[PBE] ordered AgI0.5Br0.5 in P4/nmm: cell volume per atom = 27.2 Å^3/atom
[PBEsol] Al4As2NSb in Pmm2: cell volume per atom = 20.1 Å^3/atom
[PBEsol] ordered In0.25Ga0.25Al0.5P in Pm: cell volume per atom = 21.5 Å^3/atom
[PBEsol] Cd6Se3TeS2 in Cm: cell volume per atom = 27.9 Å^3/atom
[MACE-MPA-0+D3(BJ) (machine-learned potential)] ScNbN2O in Cmmm: cell volume per atom = 16.3 Å^3/atom
[LDA] Ge2Sb2Se2Te3 in Cm: cell volume per atom = 27.6 Å^3/atom
[PBEsol] As2Hf3 in C2/m: cell volume per atom = 19.0 Å^3/atom
[PBE] Ti2C in R-3m: cell volume per atom = 13.2 Å^3/atom
[PET-OMAD-S (machine-learned potential)] MoO6Re in P4/mmm: cell volume per atom = 13.4 Å^3/atom
[LDA] NbO2 in Fddd: cell volume per atom = 11.4 Å^3/atom; vs measured: NbO2 (I41/a): volume 11.59 Å³/atom (diffraction)
[PBE] ordered Ba0.5Sr0.5ZrO3 in Pmn21: cell volume per atom = 14.7 Å^3/atom
[SevenNet-0+D3(BJ) (machine-learned potential)] YSc3In4Al4N12 in P3m1: cell volume per atom = 11.1 Å^3/atom
[PBEsol] ordered AlP0.25As0.75 in Cm: cell volume per atom = 22.3 Å^3/atom
[PBE+D3(BJ)] S3Sb2 in R-3m: cell volume per atom = 23.5 Å^3/atom; vs measured: S3Sb2 (Pnma): volume 24.16 Å³/atom (diffraction)
[PET-MAD-S 1.6 (machine-learned potential)] NaTh3 in Pm-3m: cell volume per atom = 31.2 Å^3/atom
[revPBE] wurtzite AlP in P63mc: cell volume per atom = 21.2 Å^3/atom